Simulation summary

Ca3YLu2Ir6 in Cmmm, no. 65 was studied in r²SCAN, where its volume per atom equals 19.3 A^3/atom. Within GGA-PBEsol, Mg3ZrRh4 in P4/mmm, no. 123 is found to have a volume per atom of 15.2 A^3/atom. Within MS-PBEl, TaNi in P4/nmm is found to have a volume per atom of 14.2 A^3/atom. Within GGA-PBEsol, SrPdCuZn in R3m is found to have a volume per atom of 20.8 A^3/atom. Within GGA-PBEsol, Ta2Si3Ge5 in R3m is found to have a volume per atom of 22.2 A^3/atom. Within MACE-MPA-0 (machine-learned potential), Mg2PbSnTe4 in Pmm2 is found to have a volume per atom of 30.6 A^3/atom. Experiment gives NaF (Fm-3m) a volume of 12.44 Å³/atom (303 K, diffraction). Within vdW-DF2, NaF in I4/mmm is found to have a volume per atom of 16.1 A^3/atom. Ti3Ir2AuGa2Al in Amm2, no. 38 was studied in HISS, where its volume per atom equals 15.2 A^3/atom. Within GGA-PBEsol, CsNa2ScP2O8 in P-3m1, no. 164 is found to have a volume per atom of 13.6 A^3/atom. Within LDA, Pt2Se3Te in P3m1, no. 156 (pressure: 1 GPa) is found to have a volume per atom of 19.9 A^3/atom. Ba2AuBi in Fm-3m, no. 225 was studied in LDA, where its volume per atom equals 33.4 A^3/atom. Within PET-OMAD-S (machine-learned potential), Cu5Sn in C2/m, no. 12 is found to have a volume per atom of 13.0 A^3/atom. Within r²SCAN, SrAuIn in P-1, no. 2 is found to have a volume per atom of 26.8 A^3/atom. Within HSEsol, LaIrZn in P-6m2, no. 187 is found to have a volume per atom of 21.3 A^3/atom. Within MACE-MPA-0 (machine-learned potential), HfNb5 in Cmmm, no. 65 (pressure: 7.5 GPa) is found to have a volume per atom of 18.1 A^3/atom. LaAu2Zn2 in I4/mmm, no. 139 was studied in r2SCAN+SOC, where its volume per atom equals 20.7 A^3/atom. Ta2ZrTiSi2 in C2/m, no. 12 was studied in HSE06, where its volume per atom equals 16.5 A^3/atom. HgCdSTe in P3m1, no. 156 was studied in LDA, where its volume per atom equals 28.4 A^3/atom. Within PET-MAD-S 1.6 (machine-learned potential), HfSnO4 in P21/m, no. 11 is found to have a volume per atom of 20.3 A^3/atom. Within GGA-PBEsol, Sr5Te2S2Se in C2/m, no. 12 is found to have a volume per atom of 30.8 A^3/atom. Within PET-OMat-S (machine-learned potential), Ir6Zn3ZrAl2 in Immm, no. 71 is found to have a volume per atom of 14.5 A^3/atom. Within SevenNet-0 (machine-learned potential), SrGaSi in P-6m2, no. 187 is found to have a volume per atom of 24.2 A^3/atom. When unstrained Ba2LaRuO6 (P-1) is measured, the volume is 15.59 Å³/atom (diffraction). Within HSE06, Ba2LaRuO6 in R-3, no. 148 (ε_[11-20] = -2%, uniaxial) (remark: not the ground state) is found to have a volume per atom of 15.5 A^3/atom. ScCu2In3 in P6/mmm, no. 191 was studied in PET-OMat-S (machine-learned potential), where its volume per atom equals 20.4 A^3/atom. Within vdW-DF-C09, Ni3Pd in I4/mmm is found to have a volume per atom of 11.6 A^3/atom. wurtzite BeTe was studied in GGA-PBEsol, where its volume per atom equals 22.1 A^3/atom. Within r²SCAN, LiRuF6 in P312, no. 149 (+1.2% equibiaxial strain in (0001)) is found to have a volume per atom of 12.0 A^3/atom. Within optB88-vdW, CaInSnH in P3m1 is found to have a volume per atom of 23.0 A^3/atom. Al4Sn in I4/m was studied in MACE-MPA-0 (machine-learned potential), where its volume per atom equals 18.4 A^3/atom. Within r²SCAN, RbTaF3 in Pm-3m, no. 221 (remark: doubtful: the cells may be in different spin or electronic states, so their differences needn't come from the stated change) is found to have a volume per atom of 16.0 A^3/atom. MgYAl in P63/mmc was studied in MACE-MPA-0 (machine-learned potential), where its volume per atom equals 23.4 A^3/atom. Within GGA-PBEsol, Sc2InN3 in I4/mmm, no. 139 (pressure: 10 GPa) is found to have a volume per atom of 11.1 A^3/atom.